First-principles data

Crystal; Symmetry; Case; Functional; Remark; Result; observed
monoclinic Au₂AsPO₈; C2, monoclinic; -; SevenNet-l3i5 (machine-learned potential); -; "shear modulus (Hill average) 13.66 GPa; Young's modulus (Hill average) 34.84 GPa; Poisson's ratio (Hill average) 0.276; longitudinal speed of sound in a polycrystal 2.840 km/s; transverse speed of sound in a polycrystal 1.580 km/s; elastic Debye temperature 208.4 K"; -
rhombohedral LaIr₃; R3̄m, rhombohedral; +2% strain applied along the [11̄00] axis; MACE-MPA-0 (machine-learned potential); doubtful: the cells may differ in a second way, such as a distortion that only some of them made, so their differences needn't come from the stated change; "energy relative to the unstrained cell -0.544 meV/atom; uniaxial stress, positive in tension 2.182 GPa"; -
Na4SnO3; Cc; -; PBE0@PBE; -; calculated smallest direct gap 3.548 eV; -
Pt4SeS7; -; sheet, +1% biaxial strain in its plane; r2SCAN; -; "hole mass (harmonic mean over directions) 0.781 m_e; energy relative to the unstrained cell 2.598 meV/atom; mean in-plane stress, positive in tension 1.171 N/m"; -
LiPbTiH6; F-43m; -; WC; -; "density of states within about 0.2 eV of the Fermi level 0.412 states/eV per atom; spin polarisation near the Fermi level 52.75 %; largest spin moment on one atom 0.215 μB"; -
wurtzite indium arsenide; -; ε_biax = -3% in the (0001) plane; PBE; -; volume 28.4 Å³ per atom; unstrained InAs (F-43m): volume = 27.79 Å³/atom (diffraction)
tetragonal RuNiAl₂; P4/mmm, tetragonal; -; r2SCAN; -; "density of states within about 0.2 eV of the Fermi level 0.330 states/eV per atom; mean Fermi velocity 5.559 10⁵ m/s"; -
hexagonal AlN (aluminum nitride); P6₃/mmc, hexagonal; at p = 3 GPa; r2SCAN+rVV10; -; "lattice constant a 3.090 Å; lattice constant c 6.735 Å; density 2.444 g/cm³; mean distance to the nearest neighbour 1.784 Å; mean distance from the Al site to its 3 nearest neighbours 1.784 Å"; "AlN (P63mc) at ambient pressure: density = 3.25 g/cm³ (ceramic); AlN (graphite-like (g-AlN), P63/mmc): a = 3.08 Å (film, few-monolayer epitaxial layer on nitrided Si(111))"
monoclinic Cu₄In₃GaO₈; P2/m, monoclinic; +3% strain applied along the [100] axis; PBEsol; doubtful; hole mass (harmonic mean over directions) 2.675 m_e; -
anatase TiO2; I41/amd; +1.5% biaxial strain in the (001) plane; r2SCAN0; -; calculated band gap 4.55 eV; unstrained TiO2 (anatase, I41/amd): band gap = 3.3 eV (powder, UV-vis diffuse reflectance)
InGa2N3; I-4m2; -1% biaxial strain in the (001) plane; PBEsol; -; strain normal to the (001) plane 1.131 %; -
MoSnS₂Se₂; -; free-standing 2D crystal; r2SCAN; -; calculated band gap 0.00 eV; -
tetragonal ZnO (zinc oxide); P4₂/mnm, tetragonal; -; PBE; -; calculated smallest direct gap 0.737 eV; ZnO (wurtzite, P63mc): band gap = 3.37 eV
In4PAs2Sb; I-42m; -; PBEsol; -; lowest optical phonon at the zone centre (negative if imaginary) 47.13 cm⁻¹; -
orthorhombic NaYOS; Pmm2, orthorhombic; -; PBEsol; doubtful; hole mass (harmonic mean over directions) 1.065 m_e; -
BaO; P4/nmm; -; LDA; -; electron effective mass 0.41 electron masses; BaO (phase not stated): electron mass = 0.59 m_e (600 K, Hall mobility)